Compound	Symmetry	Case	Functional	Remark	Atomic volume [A^3/atom]	expt.
CoCN2 (cobalt cyanamide)	P6_3/mmc	-	GGA-PBEsol	-	8.6	-
SbSeCl	C2/m	-	r2SCAN+rVV10	-	28.1	-
ordered NbW0.5Mo0.5	F-43m	-	LDA	-	16.0	-
L12 trititanium aluminide	-	-	revTPSS	-	16.1	Ti3Al (P63/mmc): volume = 16.72 Å³/atom (300 K, diffraction)
Sc2InAlN4	Cmmm	-	r²SCAN	-	11.0	-
FeSi-type ruthenium monosilicide	-	-	HSE06	-	12.8	-
RhLi3O4	Cmmm	-2% (010) biaxial strain	r2SCAN+D3(BJ)	-	8.4	-
ZnCuLiMg	F-43m	-	r²SCAN	-	14.9	-
ordered PbGe0.5Si0.5S4	C2/m	-	HSE06	-	21.7	-
PdBa2O4	Cmmm	-	r²SCAN	-	19.4	-
Ba2LaBiO6	R-3	-	TM	-	17.1	-
Co4Al3Ge	Pmmm	-	HSEsol	doubtful	11.2	-